Simulation summary

HSE06+D3 run on MoSSe (R3m) finished: volume = 18.9 Å³ per atom
r2SCAN run on B4Mn3 (C2/m) finished: volume = 8.1 Å³ per atom [lab value: B4Mn3 (Immm): volume 8.24 Å³/atom (diffraction)]
r2SCAN run on NiV (P4/nmm) finished: volume = 11.8 Å³ per atom
r2SCAN run on LaTiO3 (C2/m) finished: volume = 15.1 Å³ per atom [lab value: LaTiO3 (Pm-3m): volume 12.05 Å³/atom (diffraction)]
r2SCAN run on N2NbOY (Ima2) finished: volume = 12.5 Å³ per atom
r2SCAN run on AsScSr (P4/nmm) finished: volume = 29.8 Å³ per atom
HSE06 run on InSe3Y4 (I4/mmm) finished: volume = 25.4 Å³ per atom
r²SCAN+rVV10 run on F2O4Pb2Se (C2/c) finished: volume = 14.9 Å³ per atom
PBEsol run on Ni4Sn2YZn (R-3m) finished: volume = 15.5 Å³ per atom
PBEsol run on Y8Ge3Se5 (R-3m) finished: volume = 23.8 Å³ per atom
r²SCAN+rVV10 run on Sr2In2O5 (C2/m) finished: volume = 14.7 Å³ per atom [lab value: Sr2In2O5 (Ima2): volume 15.46 Å³/atom (diffraction)]
r2SCAN run on monoclinic InNbO4 finished: volume = 12.1 Å³ per atom [lab value: volume 11.96 Å³/atom (diffraction)]
LDA run on Cu2NiZn3 (P4/mmm) finished: volume = 11.5 Å³ per atom
HSE06 run on GaO3Sc (R3c) finished: volume = 10.6 Å³ per atom
PBEsol run on Ti8Ge4AlSnPb2 (C2/m) finished: volume = 18.7 Å³ per atom
r2SCAN run on Au7PdRh (Imm2) finished: volume = 16.8 Å³ per atom
PBEsol run on NpP (Pm-3m) finished: volume = 18.3 Å³ per atom
r2SCAN run on PoSSeTeZn4 (I-4) finished: volume = 25.3 Å³ per atom
r²SCAN+D3(BJ) run on AlGaSe4Te (I-4) finished: volume = 25.6 Å³ per atom
PET-OMat-S+D3(BJ) (machine-learned potential) run on AlAs2Ga4N3 (P1) finished: volume = 15.1 Å³ per atom
PBEsol run on BiHfTi2 (P2_1/m) finished: volume = 20.0 Å³ per atom
vdW-DF-cx run on InSiTe3 (P-31m) finished: volume = 30.7 Å³ per atom
r²SCAN+D3(BJ) run on Hg2MgO3 (P1) finished: volume = 13.9 Å³ per atom
PBEsol run on Ni3Rb2S4 (Fmmm) finished: volume = 21.6 Å³ per atom